DFT results

We ran hybrid DFT (HSE06) on LiPdSr2N (P4/mmm) (remark: without LO-TO splitting) and found that its highest-frequency Γ mode without LO–TO splitting is 549 cm⁻¹.

We ran PBEsol+DMFT on In4Co6VMn (C2/m) and found that its calculated bandgap is 0.00 eV.

When hafnium diantimonide (I4/mmm) is calculated with DFT (r2SCAN), the intrinsic resistivity at 300 K is 15.6 uOhm cm.

We ran MACE-MPA-0 (machine-learned potential) on Mo3TiSi2C6 (P3m1) and found that its average volume per atom is 12.0 Å3/atom.

We ran SevenNet-0 (machine-learned potential) on Al2Co3Sr (P6/mmm) and found that its maximum zone-centre vibrational frequency of the computational cell is 391.7 cm⁻¹.

We ran r2SCAN+rVV10 on NiCu2Zn (P4/mmm) and found that its E_f is -0.12 eV atom⁻¹.

We ran GAM on Ni2ZrMg (P4/mmm) (remark: without LO-TO splitting) and found that its highest-frequency Γ mode without LO–TO splitting is 300 cm⁻¹.

When LaRb3Br6 (R-3) is calculated with HSE06+BSE (remark: doubtful), the binding energy of the first direct exciton is 1.988 eV, the lowest bright exciton energy is 3.817 eV and the refractive index at 589 nm including excitonic effects is 1.798.

We ran MS0 on Pb3AuBa (I4mm) and found that its average volume per atom is 31.0 Å3/atom.

When WZr3 (Immm) (at the lattice parameters of Ta3W) is calculated with HSEsol+SOC, the average DOS within approximately ±0.2 eV of the Fermi level is 0.907 states/eV per atom and the average band velocity magnitude at EF is 4.627 10⁵ m/s.

We ran DFT-PBEsol on Al2Ta3 (P4/mbm) and found that its incompressibility is 185 GPa.

We ran DFT (r2SCAN) on PtNa2S2 (Immm) and found that its calculated bandgap is 0.96 eV.

We ran DFT-PBEsol on Rh4YP3 (P4/mmm) and found that its average volume per atom is 14.6 Å3/atom.

We ran r2SCAN+rVV10 on Y3B2 (R-3m) and found that its average volume per atom is 23.0 Å3/atom.

When Sr2OI2 (Ibam) (biaxial ε∥ = +1%, (100) plane) is calculated with DFT-PBEsol, the εs is 10.6.

When ScZnInO4 (Imma) is calculated with hybrid DFT (HSE06), the calculated minimum vertical band gap is 4.155 eV.

When ordered CsCd0.5Zn0.5P (P-6m2) is calculated with LDA (VWN), the calculated bandgap is 0.00 eV.

We ran hybrid DFT (HSE06) on Cu2Ta (P63/mmc) (remark: without LO-TO splitting) and found that its highest-frequency Γ mode without LO–TO splitting is 236 cm⁻¹.

We ran SG4 on BiLaCs2Te4 (P2/m) and found that its calculated minimum vertical band gap is 1.515 eV.

We ran hybrid DFT (HSE06) on Ir3Na3SeS5 (Cm) and found that its theoretical density is 6.734 g/cm^3, its average nearest-neighbor distance is 2.502 Å, its a-axis lattice constant is 6.333 Å, its lattice parameter b is 10.97 Å, its lattice parameter c is 6.629 Å and its β angle of the conventional unit cell is 108.6 degrees.

We ran r2SCAN+D3(BJ)-ATM+SOC on Sn3Se4Te2 (P3m1) (P = 1 GPa) and found that its average DOS within approximately ±0.2 eV of the Fermi level is 0.161 states/eV per atom.

When ordered In0.75Al0.25N (R3m) is calculated with DFT-PBEsol, the E_f is -0.27 eV atom⁻¹.

When Cu2AgPS4 (Pmn21) (+1.6% biaxial (001) strain at constant perpendicular cell length) is calculated with DFT-PBEsol, the elastic strain energy is 5.158 meV per atom and the average in-plane stress (σxx + σyy)/2 (tensile > 0) is 2.785 GPa.

When NiPd4 (Immm) is calculated with MACE-MPA-0 (machine-learned potential), the lowest optical phonon frequency at Γ (imaginary shown as negative) is 73.18 cm⁻¹.

When ordered CdS0.25Se0.75 (Pmn21) (P = 4.5 GPa) is calculated with Stillinger-Weber (force field) (remark: without LO-TO splitting), the highest-frequency Γ mode without LO–TO splitting is 370 cm⁻¹.

We ran DFT (r2SCAN) on CsVCl6 (C2/m) and found that its E_f is -1.50 eV atom⁻¹.

When InAg2BS4 (I-4) (at the lattice parameters of Ag2GaBS4) is calculated with hybrid DFT (HSE06), the calculated minimum vertical band gap is 2.652 eV.

When Pd2La2O5 (P42/m) is calculated with SCAN+rVV10, the average volume per atom is 13.9 Å3/atom. When Pd2La2O5 (P42/m) is measured, the volume is 14.05 Å³/atom (diffraction).

When Cu2Ru2YC (P4/mmm) is calculated with SevenNet-0 (machine-learned potential), the isotropic shear modulus μ (Hill approximation) is 28.70 GPa, the Young's modulus (Voigt–Reuss–Hill average) is 81.13 GPa, the elastic stiffness coefficient c11 is 276.1 GPa, the elastic stiffness coefficient c12 is 109.0 GPa, the elastic stiffness coefficient c13 is 112.0 GPa and the elastic stiffness coefficient c33 is 204.3 GPa.

When TaRh2Cu (Fm-3m) is calculated with DFT-PBEsol, the E_f is -0.44 eV atom⁻¹.

When Ni2PtMo (I-4m2) is calculated with r2SCAN+rVV10, the average volume per atom is 12.7 Å3/atom.

We ran DSH on MgHfO3 (R32) and found that its calculated bandgap is 7.08 eV.